Calculated properties

When In2PAs in P-4m2, no. 115 is calculated with DFT (LDA), the volume is 26.2 Å³ per atom.

We ran MACE-MPA-0+D3(BJ) (machine-learned potential) on potassium nonachlorodimolybdate(III) (K3Mo2Cl9) in P63/mmc, no. 194 and found that its bulk modulus is 16 GPa.

We ran PBE+D3 on In4Ga4S3Se5 in P3m1, no. 156 and found that its computed band gap is 0.60 eV.

When CrNbCSi in R3m, no. 160 (-2.4% biaxial strain in the (0001) plane, other dimensions held) is calculated with DFT (r2SCAN), the density of states within about 0.2 eV of the Fermi level is 0.444 states/eV per atom, the mean Fermi velocity is 4.337 10⁵ m/s, the spin polarisation near the Fermi level is -0.83 % and the largest spin moment on one atom is 1.975 μB.

When Zr3C2 in P63/mmc, no. 194 (at 8 GPa) is calculated with DFT (LDA), the volume is 14.3 Å³ per atom.

We ran CHGNet 0.3.0 (machine-learned potential) on CoAl3 in Pm-3m, no. 221 (+3% uniaxial strain along [111]) and found that its volume is 13.9 Å³ per atom.

When InGaP2 in Pmn21, no. 31 (+1% uniaxial strain along [100]) is calculated with DFT (PBEsol), the mean electron effective mass is 0.07 electron masses. In the lab, InGaP2 (alloy, F-43m) shows an electron mass of 0.092 m_e (film, optically detected cyclotron resonance).

When TiZn2 in I4/mmm is calculated with DFT (PBE) (remark: doubtful: it includes the strain energy of another functional's geometry), the formation energy is -0.16 eV per atom.